Computed values

A-type Gd2O3 by PBEsol → shear modulus (Hill average) 49.49 GPa, Young's modulus (Hill average) 133.3 GPa, elastic constant C11 246.1 GPa, elastic constant C12 144.2 GPa, elastic constant C13 99.39 GPa, elastic constant C33 170.0 GPa; vs experiment: Gd2O3 (C2/m): shear modulus = 58.8 GPa (polycrystal, room-temperature moduli extrapolated linearly to zero porosity); Gd2O3 (phase not stated): Young's modulus = 124 GPa (ceramic, containing about 2% Tb, sintered at 1500 C)
ordered Sn0.375Si0.625 (R3m, No. 160) by GFN1-xTB (tight binding) → shear modulus (Hill average) 26.02 GPa, Young's modulus (Hill average) 68.99 GPa, elastic constant C11 98.36 GPa, elastic constant C12 44.15 GPa, elastic constant C13 46.36 GPa, elastic constant C33 128.3 GPa
MgO by PET-OMat-S (machine-learned potential) → shear modulus (Hill average) 116.6 GPa, Young's modulus (Hill average) 278.7 GPa, elastic constant C11 271.6 GPa, elastic constant C12 93.17 GPa, elastic constant C44 139.4 GPa, Poisson's ratio (Hill average) 0.196; vs experiment: shear modulus = 130.3 GPa (periclase, 298 K, isotropic average), Young's modulus = 310 GPa (ceramic, typical value), C11 = 286 GPa (single crystal, 298 K, adiabatic), C12 = 91 GPa (rock-salt), C44 = 156.13 GPa (single crystal, 298 K), Poisson's ratio = 0.18 (295 K, Voigt-Reuss-Hill average of measured elastic constants)
chalcopyrite CdSnP2 (I-42d, No. 122) by PBEsol → shear modulus (Hill average) 30.19 GPa, Young's modulus (Hill average) 78.46 GPa, elastic constant C11 91.34 GPa, elastic constant C12 51.94 GPa, elastic constant C13 52.47 GPa
GaAlPSb (Pmm2, No. 25) by PET-OMAD-S (machine-learned potential) → shear modulus (Hill average) 33.85 GPa, Young's modulus (Hill average) 86.16 GPa, Poisson's ratio (Hill average) 0.273, Vickers hardness (empirical estimate) 5.111 GPa, longitudinal speed of sound in a polycrystal 5.036 km/s, transverse speed of sound in a polycrystal 2.814 km/s
Au3CuBi4 (P2/m, No. 10) by PET-MAD-S 1.6 (machine-learned potential) → shear modulus (Hill average) 18.85 GPa, Young's modulus (Hill average) 52.34 GPa, Poisson's ratio (Hill average) 0.389, longitudinal speed of sound in a polycrystal 2.872 km/s, transverse speed of sound in a polycrystal 1.226 km/s, elastic Debye temperature 141.7 K
MgCdZn2Se4 (Cm, No. 8) by SevenNet-0 (machine-learned potential) → shear modulus (Hill average) 18.02 GPa, Young's modulus (Hill average) 48.28 GPa, Poisson's ratio (Hill average) 0.339, longitudinal speed of sound in a polycrystal 3.987 km/s, transverse speed of sound in a polycrystal 1.967 km/s, elastic Debye temperature 222.0 K
ordered Cd0.5Zn0.5S (P-4m2, No. 115) by PET-MAD-S 1.6 (machine-learned potential) → shear modulus (Hill average) 22.82 GPa, Young's modulus (Hill average) 61.48 GPa, elastic constant C11 103.2 GPa, elastic constant C12 36.03 GPa, elastic constant C13 58.90 GPa, elastic constant C33 88.66 GPa
ordered Sn0.25Si0.75C (P-43m, No. 215) by PET-MAD-S 1.6 (machine-learned potential) → shear modulus (Hill average) 156.7 GPa, Young's modulus (Hill average) 369.1 GPa, elastic constant C11 332.7 GPa, elastic constant C12 120.3 GPa, elastic constant C44 203.3 GPa, Poisson's ratio (Hill average) 0.178
HfV3Si4 (Pm) by PET-OMat-S (machine-learned potential) → shear modulus (Hill average) 89.51 GPa, Young's modulus (Hill average) 227.5 GPa
rutile HfO2 by LDA → shear modulus (Hill average) 109.2 GPa, Young's modulus (Hill average) 285.2 GPa, elastic constant C11 298.0 GPa, elastic constant C12 219.4 GPa, elastic constant C13 172.0 GPa; vs experiment: HfO2 (P21/c): shear modulus = 109.2 GPa (powder, sonic resonance at room temperature); HfO2 (monoclinic, P21/c): Young's modulus = 240 GPa (298 K)
CaCl2-type CaBr2 (Pnnm) by PET-OMAD-S (machine-learned potential) → shear modulus (Hill average) 10.04 GPa, Young's modulus (Hill average) 25.87 GPa, Poisson's ratio (Hill average) 0.288, longitudinal speed of sound in a polycrystal 3.120 km/s, transverse speed of sound in a polycrystal 1.703 km/s, elastic Debye temperature 178.2 K
ordered CdSe0.5Te0.5 (P3m1, No. 156) by PBEsol → shear modulus (Hill average) 14.02 GPa, Young's modulus (Hill average) 38.16 GPa, elastic constant C11 65.85 GPa, elastic constant C12 38.76 GPa, elastic constant C13 32.21 GPa, elastic constant C33 74.10 GPa
TaNbSe5 (P2/m) by MACE-MPA-0 (machine-learned potential) → shear modulus (Hill average) 5.82 GPa, Young's modulus (Hill average) 12.81 GPa
HfTaC2 (P-4m2, No. 115) by PET-OMat-S (machine-learned potential) → shear modulus (Hill average) 60.51 GPa, Young's modulus (Hill average) 163.9 GPa, elastic constant C11 279.6 GPa, elastic constant C12 123.5 GPa, elastic constant C13 157.6 GPa, elastic constant C33 249.2 GPa; vs experiment: HfTaC2 (alloy, Fm-3m): Young's modulus = 559.3 GPa
SrAl2TiO6 (P4/mmm) by CHGNet 0.3.0 (machine-learned potential) → shear modulus (Hill average) 95.26 GPa, Young's modulus (Hill average) 247.5 GPa, elastic constant C11 350.7 GPa, elastic constant C12 122.5 GPa, elastic constant C13 128.9 GPa, elastic constant C33 389.0 GPa
TaNb5Sb6 (Cm, No. 8) by PET-MAD-S 1.6 (machine-learned potential) → shear modulus (Hill average) 50.36 GPa, Young's modulus (Hill average) 131.8 GPa, Poisson's ratio (Hill average) 0.308, longitudinal speed of sound in a polycrystal 4.516 km/s, transverse speed of sound in a polycrystal 2.378 km/s, elastic Debye temperature 285.2 K
Ga5InP6 (P3m1, No. 156) by GFN1-xTB (tight binding) → shear modulus (Hill average) 35.06 GPa, Young's modulus (Hill average) 90.32 GPa, elastic constant C11 120.4 GPa, elastic constant C12 49.95 GPa, elastic constant C13 40.02 GPa, elastic constant C33 138.2 GPa
Co2Ni3CuAl6 (Cm) by PET-OMat-S (machine-learned potential) → shear modulus (Hill average) 66.26 GPa, Young's modulus (Hill average) 174.0 GPa, Poisson's ratio (Hill average) 0.313, longitudinal speed of sound in a polycrystal 6.394 km/s, transverse speed of sound in a polycrystal 3.337 km/s, elastic Debye temperature 484.5 K
B20 CoSi (P213) by PBEsol → shear modulus (Hill average) 128.0 GPa, Young's modulus (Hill average) 326.4 GPa, elastic constant C11 407.2 GPa, elastic constant C12 158.6 GPa, elastic constant C44 130.6 GPa, Poisson's ratio (Hill average) 0.275; vs experiment: C11 = 345.3 GPa (single crystal, 300 K), C12 = 133.2 GPa (single crystal, 6.5 K, sound velocities), C44 = 115.9 GPa (single crystal, 300 K)
LaSbO4 (Cmc21, No. 36) by SevenNet-0 (machine-learned potential) → shear modulus (Hill average) 60.50 GPa, Young's modulus (Hill average) 156.2 GPa, Poisson's ratio (Hill average) 0.291, longitudinal speed of sound in a polycrystal 5.670 km/s, transverse speed of sound in a polycrystal 3.077 km/s, elastic Debye temperature 423.5 K
Zn4S2SeTe (Pmm2) by MACE-MPA-0 (machine-learned potential) → shear modulus (Hill average) 23.74 GPa, Young's modulus (Hill average) 62.33 GPa, Poisson's ratio (Hill average) 0.313, longitudinal speed of sound in a polycrystal 4.285 km/s, transverse speed of sound in a polycrystal 2.236 km/s, elastic Debye temperature 260.9 K
Ni2CoInBi (P3m1, No. 156) by SevenNet-0 (machine-learned potential) (remark: doubtful: it relaxed to a cell whose proportions differ from the given one's by over 8%) → shear modulus (Hill average) 17.01 GPa, Young's modulus (Hill average) 47.47 GPa, elastic constant C11 114.1 GPa, elastic constant C12 77.56 GPa, elastic constant C13 59.22 GPa, elastic constant C33 81.94 GPa
Pt3IrAl4 (R3, No. 146) by PET-OMat-S (machine-learned potential) → shear modulus (Hill average) 74.49 GPa, Young's modulus (Hill average) 197.7 GPa, elastic constant C11 288.9 GPa, elastic constant C12 140.8 GPa, elastic constant C13 141.3 GPa, elastic constant C33 286.5 GPa
BiAl3O6 (Pm) by SevenNet-l3i5 (machine-learned potential) → shear modulus (Hill average) 28.33 GPa, Young's modulus (Hill average) 75.09 GPa, Poisson's ratio (Hill average) 0.325, longitudinal speed of sound in a polycrystal 5.014 km/s, transverse speed of sound in a polycrystal 2.551 km/s, elastic Debye temperature 347.2 K
InGaNAs (R3m, No. 160) by MACE-MPA-0 (machine-learned potential) → shear modulus (Hill average) 28.93 GPa, Young's modulus (Hill average) 76.68 GPa, elastic constant C11 129.8 GPa, elastic constant C12 52.88 GPa, elastic constant C13 42.11 GPa, elastic constant C33 125.6 GPa
InGa3Al2N6 (R3, No. 146) by PET-OMAD-S (machine-learned potential) → shear modulus (Hill average) 94.86 GPa, Young's modulus (Hill average) 240.9 GPa, elastic constant C11 318.1 GPa, elastic constant C12 122.5 GPa, elastic constant C13 89.00 GPa, elastic constant C33 334.9 GPa
zinc blende Si0.5Ge0.5 (F-43m, No. 216) by r²SCAN → shear modulus (Hill average) 62.78 GPa, Young's modulus (Hill average) 151.1 GPa, energy relative to the P-6m2 structure -9.89 meV/atom, Poisson's ratio (Hill average) 0.203, Vickers hardness (empirical estimate) 9.480 GPa
LaRhGa3 (I4mm, No. 107) by PET-OMat-S (machine-learned potential) → shear modulus (Hill average) 23.35 GPa, Young's modulus (Hill average) 63.67 GPa, elastic constant C11 110.3 GPa, elastic constant C12 45.37 GPa, elastic constant C13 69.09 GPa, elastic constant C33 123.3 GPa
HfWS8 (P422, No. 89) by MACE-MPA-0 (machine-learned potential) → shear modulus (Hill average) 39.45 GPa, Young's modulus (Hill average) 94.32 GPa, elastic constant C11 126.5 GPa, elastic constant C12 33.04 GPa, elastic constant C13 -0.57 GPa, elastic constant C33 148.1 GPa
Co3PtSi8 (Pmmm, No. 47) by GFN1-xTB (tight binding) → shear modulus (Hill average) 28.39 GPa, Young's modulus (Hill average) 80.08 GPa
PtCoSi2 (Pmc21) by PET-OMat-S (machine-learned potential) → shear modulus (Hill average) 82.73 GPa, Young's modulus (Hill average) 215.6 GPa